formula, symmetry, method, volume per atom [A^3/atom], lab value
RhCuNa2F8, No. 2, r²SCAN, 13, -
Rb2SbClF6, No. 12, r²SCAN, 23, -
NbNi2Si2, I4/mmm, r²SCAN, 13, -
Pt3PdLa3, No. 44, r²SCAN, 24, -
Zn16AgZr2, No. 160, r²SCAN, 15, -
Mg2BaAs2, No. 70, r2SCAN+rVV10, 27, -
RuTaZr, No. 63, r²SCAN, 18, -
AlZn3, No. 47, r²SCAN, 15, -
AuMg3Ba, No. 221, r²SCAN, 29, -
ScNiRhSi3, I4/mmm, r²SCAN, 15, -
strontium stannate (SrSnO3), No. 11, r²SCAN, 17, SrSnO3 (Pnma): volume 13.13 Å³/atom (diffraction)
Zn3Ni7, No. 12, r²SCAN, 11, -
TcOI2, No. 71, r2SCAN+rVV10, 25, -
AgS3Br, No. 2, r2SCAN+rVV10, 26, -
BiCmTe3, No. 160, r2SCAN+rVV10, 35, -
C12H11N3O3, P-1, r2SCAN+rVV10, 10, -